Computed values

crystal  symmetry  system  theory  remark  IP [eV]  observed
boron nitride  -  (110)-oriented slab, ~8 Å thick  LDA  -  6.9  -
cubic Cs3AlF6  Fm-3m  (110) surface, 9.8 Å film  LDA  -  6.7  -
ScSbSe$_2$Te  R3m, rhombohedral  isolated sheet, number of layers: 1  r2SCAN  doubtful  5.9  -
rutile titanium(IV) oxide(110)  -  film 9.7 angstroms in thickness  LDA  -  7.7  ionisation energy 8.2 eV ((110) face)
red copper oxide(111)  Pn$\bar{3}$m, cubic  film 9.8 angstroms in thickness  PBE  -  4.8  ionisation energy 5.54 eV (cuprite, simple cubic, (111) face, 300 K, photoemission with 6 eV laser light)
Al$_2$InBSb$_4$(11$\bar{2}$0)  R3m, rhombohedral  film 10.5 angstroms in thickness  r2SCAN  -  4.7  -
AlInCu$_2$O$_4$(10$\bar{1}$0)  P$\bar{3}$m1, trigonal  film 10.6 angstroms in thickness  PBE+D3(BJ)  -  4.9  -
wurtzite cadmium monoxide(10$\bar{1}$0)  P6$_3$mc, hexagonal  film 9.4 angstroms in thickness  PBE+D3(BJ)  -  5.6  -
PbCl2-type barium dichloride(010)  -  film 7.0 angstroms in thickness  HSE06@PBE  -  8.0  -
PtHfSSe$_3$  Pm, monoclinic  isolated sheet, number of layers: 1  HSEsol  doubtful  5.8  -
GaIn$_2$N$_3$(11$\bar{2}$0)  P3m1, trigonal  film 3.4 angstroms in thickness  PBE+D3(BJ)  -  5.5  -
tripotassium antimonide(0001)  P6$_3$/mmc, hexagonal  film 21.4 angstroms in thickness  r2SCAN+rVV10  -  2.4  K3Sb (phase not stated): ionisation energy 2.6 eV (film, photoelectric threshold energy, photoemission threshold)
Al$_5$GaN$_6$(10$\bar{1}$0)  P31m, trigonal  film 4.7 angstroms in thickness  HSE06@PBE  -  6.3  -
zincblende gallium(III) antimonide(110)  F$\bar{4}$3m, cubic  film 13.2 angstroms in thickness  HSE03  -  4.8  ionisation energy 4.76 eV (single crystal, (110) face, photoelectric threshold)
Zn2PI  P3m1  (11-20) surface, 6.0 Å film  PBEsol  -  5.6  -
aluminium arsenide  -  (10$\bar{1}$0)-oriented slab, roughly 14 Å in thickness, outermost As sites occupied by N  r2SCAN+rVV10  -  5.0  -
Zn$_3$CdO$_4$(11$\bar{2}$0)  P3m1, trigonal  film 6.7 angstroms in thickness  r2SCAN+D3(BJ)  -  6.1  -
SnSi3  P3m1  (11-20) surface, 8.0 Å film, hydrogen-capped  HSEsol  -  5.1  -
InScYN$_3$(100)  C2/m, monoclinic  film 14.7 angstroms in thickness  PBEsol  -  3.2  -
W2SSe3  Pmc21  sheet, 1 layer  optB88-vdW  doubtful  5.6  -
AlGaPSb(11$\bar{2}$0)  R3m, rhombohedral  film 4.2 angstroms in thickness  PBEsol  -  5.4  -
In$_2$TeSe  Cm, monoclinic  isolated sheet, 2 layers thick  HSE06@PBE  doubtful  5.7  -
MoTe2  -  neutral Te vacancy in a sheet, 36-atom cell  r2SCAN  doubtful  5.0  -
rocksalt thallium monoiodide(110)  -  film 10.1 angstroms in thickness  PBE0@PBE  -  6.3  TlI (Cmcm): ionisation energy 5.6 eV (p-type)
Sn$_3$TiS$_7$Se  Cm, monoclinic  isolated sheet, 2 layers thick  PBE+D3(BJ)  -  6.4  -
HgCdSTe(11$\bar{2}$0)  R3m, rhombohedral  film 6.6 angstroms in thickness  LDA  -  5.6  -
cadmium monosulfide(10$\bar{1}$0)  P6$_3$/mmc, hexagonal  film 13.2 angstroms in thickness  LDA  -  5.9  CdS (P63mc): ionisation energy 7.21 eV
CdPbS$_2$(100)  Pmn2$_1$, orthorhombic  film 5.8 angstroms in thickness  LDA  -  5.2  -
In$_2$SeS  Cm, monoclinic  isolated sheet, number of layers: 1  HSE06@PBE  doubtful  6.0  -
aluminium orthovanadate(100)  I$\bar{4}$m2, tetragonal  film 7.4 angstroms in thickness  PBEsol  -  7.8  -
CaZn2AsSb  P3m1  (11-20) surface, 8.5 Å film  PW91  -  4.1  -
Li$_4$NCl(11$\bar{2}$0)  R$\bar{3}$m, rhombohedral  film 3.6 angstroms in thickness  PBEsol  -  2.8  -